Calculated properties

orthorhombic tridymite (SiO2) (space group C2221) (-1% biaxial strain in the (100) plane) was studied in TASK, where its computed min. direct gap equals 8.773 eV. As measured, unstrained SiO2 (P42/mnm) has an optical gap of 8.75 eV (single crystal, 290 K, optical absorption threshold).
tetragonal zinc oxide (ZnO) (space group I4cm, #108) ((110)-plane biaxial strain: -3%) was studied in HSE06, where its computed min. direct gap equals 2.723 eV. As measured, unstrained ZnO (P63mc) has a band gap of 3.2 eV (bulk).
MgYNO (space group P4/mmm) was studied in LDA, where its computed min. direct gap equals 0.990 eV.
Within LDA, MgSiO3 (space group R3c) (at 4.5 GPa) is found to have a computed min. direct gap of 5.943 eV. Experimentally, MgSiO3 (enstatite, Pbca) at ambient pressure has a band gap of 8.8 eV (300 K, normal-incidence specular reflectance).
monoclinic Li2ThSnSe4 (space group P2/m, #10) was studied in PBEsol, where its computed min. direct gap equals 0.894 eV.
Within PBEsol0, CuPt-ordered In0.5Al0.5P (+1% strain applied along the [0001] axis) is found to have a computed min. direct gap of 2.906 eV. Experiment gives In0.5Al0.5P (zincblende random alloy, F-43m) a smallest direct gap of 2.6 eV (film, low-temperature optical absorption).
tetragonal Mg5Zn2O7 (space group I4/mmm, #139) was studied in HSE06, where its computed min. direct gap equals 5.278 eV.
Within AM05, SrTiN2 (space group P4/nmm) is found to have a computed min. direct gap of 0.683 eV. Experimentally, it has a band gap of 1.63 eV (polycrystal, optical absorption edge).